Calculated properties

HSEsol+SOC gives RbMgSb(1 0 0) [No. 129] (12.1 Å thick layer) a calculated E_g of 1.25 eV.
HSE06 hybrid DFT predicts that the point defect I_{Se} in Sc2Se [No. 164] (1/9 substitution) has a substitution energy of 2.36 eV.
HISS predicts that RbTlCdSe2(0 1 0) [No. 12] (8.8 Å thick layer) has a calculated E_g of 2.76 eV.
DFT (PBEsol) gives Ni3B [I-42m] a mean atomic volume of 9.0 Å^3/atom. In the lab, Ni3B (Pnma) shows a volume of 9.48 Å³/atom (293 K, diffraction).
HSEsol gives the point defect P_{O} (4-fold site) in strontium stannate [No. 74] (x_P = 4.17%) a calculated widest gap in the density of states around E_F of 1.378 eV, a calculated E_LUMO − E_HOMO of 1.378 eV, a net spin magnetic moment per cell of 1 μ_B and a largest atomic spin magnetic moment of 0.471 μ_B. Measurements on undoped SrSnO3 (Pnma) find a band gap of 4.16 eV.
DFT-LDA predicts that the point defect H_{i}⁰ in Ca2SnS4 [No. 55] (periodic cell with 28 atoms) has a calculated E_LUMO − E_HOMO of 0.000 eV.
TM gives YPt2Al3 [No. 164] (remark: doubtful) an electronic density of states near the Fermi level (within about 0.4 eV) of 0.383 states/eV per atom.
DFT-LDA gives Sc3Cu2Zn3 [No. 189] an electronic density of states near the Fermi level (within about 0.4 eV) of 0.826 states/eV per atom.
DFT (PBEsol) gives Ti2FePtSb2 [No. 122] a ΔE_f of -0.72 eV per atom.
HSE06 hybrid DFT predicts that the point defect Si_{i}⁰ in Zn2Si3O8 [No. 12] (pure-element reservoirs, 26-atom supercell) (remark: doubtful: it includes the strain energy of another functional's geometry) has a formation energy of 3.94 eV.
MS0 predicts that Nb7ReRh8 [No. 12] (distant pair) (remark: doubtful: it includes the strain energy of another functional's geometry) has a defect–defect interaction energy (negative if attractive) of 0.249 eV.
r2SCAN+rVV10 predicts that the point defect V_{S}⁰ (site 3 of 4) in W2CrS4Se2 [No. 156] (periodic cell with 36 atoms) has an average outward displacement of the defect's nearest neighbors of -0.068 Å and a largest displacement magnitude among host-lattice atoms of 0.208 Å.
DFT (PBEsol) predicts that the point defect Pd_{Si} in dihafnium silicide [No. 140] (x_Pd = 25%) has an electronic density of states near the Fermi level (within about 0.4 eV) of 0.709 states/eV per atom.
r2SCAN+rVV10 predicts that Ga substituting for Co in VCo3 [Pm-3m] (1 in 24) has a substitution energy of -0.42 eV.
HSE06 hybrid DFT predicts that K2PdCdHgCl8 [Cm] has a calculated E_g of 3.39 eV.
HSE06 hybrid DFT predicts that ZrNb2VN4(1 0 0) [No. 44] (5.9 Å thick layer) has a WF of 3.65 eV.
r2SCAN meta-GGA predicts that La2O [P4/mmm] has a length of lattice vector a of 3.671 Å, a c of 5.136 Å, a volumetric mass density of 7.047 g/cm³, an average nearest-neighbor distance ⟨d_NN⟩ of 2.577 Å and a min. internuclear distance of 2.568 Å.
r2SCAN meta-GGA predicts that Hf6CoPd2 [No. 38] has a ΔE_f of -0.33 eV per atom.
DFT-LDA predicts that MnFe2(0 0 1) [No. 69] (6.0 Å thick layer) has a magnetic moment of 1.65 μB/atom.
DD-RSH-CAM gives Mg substituting for In in spinel CdIn2O4 [Fd-3m] (25% Mg) a calculated widest gap in the density of states around E_F of 2.173 eV, a calculated E_LUMO − E_HOMO of 0.000 eV, a net spin magnetic moment per cell of 1 μ_B and a largest atomic spin magnetic moment of 0.162 μ_B.
HSE12 predicts that the (100) surface of Li2HgSiSe4 [I-42m] (5.7 Å film) has a calculated lowest direct band-gap energy E_dir of 2.557 eV.
DFT (PBEsol) predicts that V5MnFe4 [No. 123] has a bulk modulus B_0 of 242 GPa.
rVV10 predicts that the point defect P_{Se} in ZrGeSeTe3 [No. 36] (1/6 substitution) has a calculated widest gap in the density of states around E_F of 0.323 eV and a calculated E_LUMO − E_HOMO of 0.000 eV.
r2SCAN meta-GGA predicts that Hf4AuC2P(11-20) [No. 187] (8.3 Å thick layer) has an average nearest-neighbor distance ⟨d_NN⟩ of 2.328 Å, a film thickness (nucleus to nucleus) of 7.423 Å and a min. internuclear distance of 2.153 Å.
BLYP gives B2 CoFe [Pm-3m] an electronic density of states near the Fermi level (within about 0.4 eV) of 0.925 states/eV per atom, a near-E_F spin polarization of -68.32 % and a largest atomic spin magnetic moment of 2.644 μ_B. As measured, it has an ordered moment of 3 μB (CuZn type, for Fe, ordered state).
revTPSS predicts that the point defect V_{Yb}⁰ in MgCu2-type YbPt2 (periodic cell with 24 atoms) has an electronic density of states near the Fermi level (within about 0.4 eV) of 0.538 states/eV per atom.
DFT-LDA gives the point defect Te_{Zn}⁰ (next to 1 Se and 3 Te) in ordered ZnSe0.5Te0.5 [No. 160] (pure-element reservoirs, 28-atom supercell) (remark: doubtful: it includes the strain energy of another functional's geometry) a formation energy of 2.47 eV.
SCAN+rVV10 gives TiV2WN2(1 0 0) [No. 44] (5.9 Å thick layer) a WF of 4.05 eV.
r2SCAN meta-GGA gives the point defect O_{i}⁰ in Y2BiTe [No. 166] (periodic cell with 28 atoms) an electronic density of states near the Fermi level (within about 0.4 eV) of 0.335 states/eV per atom.
r2SCAN meta-GGA predicts that CsRbTe3 [No. 36] has a ΔE_f of -0.90 eV per atom.
r2SCAN meta-GGA predicts that BaSr2Mg2In2(11-20) [No. 166] (7.8 Å thick layer) has an electronic density of states near the Fermi level (within about 0.2 eV) of 1.047 states/eV per atom.
PET-MAD-S 1.6 (machine-learned potential) predicts that Hf3Zr3GeSi2 [No. 189] has a mean atomic volume of 19.5 Å^3/atom.